Calculated properties

When AlTaO4 (C2/m) is measured, the volume is 11.73 Å³/atom (diffraction). When AlTaO4 in Cmc2_1, #36 is calculated with MACE-MPA-0 (machine-learned potential), the volume is 12.2 Å³/atom. We ran WC on a (001)-oriented film of Al (thickness: approx. 10 Å) and found that its density of states within about 0.2 eV of the Fermi level is 0.476 states/eV per atom. We ran DFT-LDA on the (11-20) surface of HfWCN in P3m1 (8.9 Å film) and found that its density of states within about 0.2 eV of the Fermi level is 0.555 states/eV per atom. When the (11-20) surface of WAlN2 in P3m1 (8.9 Å film) is calculated with rSCAN, the work function is 3.67 eV. When CdSb (001) in Pbca, #61 (17.1 Å thick layer) is calculated with WC, the ionization energy is 4.39 eV. When Cd6Te2S3Se in Cm is calculated with vdW-DF, the volume is 31.9 Å³/atom. We ran DFT-LDA on a neutral Al vacancy (site 2 of 2) in LaAlO3 in Cmcm, #63 (periodic cell with 30 atoms) and found that its net spin moment of the cell is 3 μB and its largest spin moment on one atom is 0.404 μB. We ran MACE-MPA-0 (machine-learned potential) on the neutral O self-interstitial in normal spinel MgGa2O4 (supercell size: 28 atoms, reference: pure elements) and found that its formation energy is 1.87 eV. When Ga replacing Si (site 3 of 3) in HfSiC2 in P3m1, #156 (sublattice concentration 1/9) is calculated with HSE03, the calculated widest gap near the Fermi level is 1.133 eV and the calculated gap between filled and empty levels is 0.000 eV. When the neutral Ga self-interstitial in GaAl2As3 in I-4m2, #119 (supercell size: 30 atoms, reference: pure elements) is calculated with DFT (PBEsol), the formation energy is 2.67 eV. We ran vdW-DF2 on tungstenite (WS2) in P6_3/mmc, #194 and found that its mean electron effective mass is 0.52 m_e. When AlGa2B3N6 in Cm, #8 is calculated with PET-MAD-S 1.6 (machine-learned potential), the volume is 8.4 Å³/atom.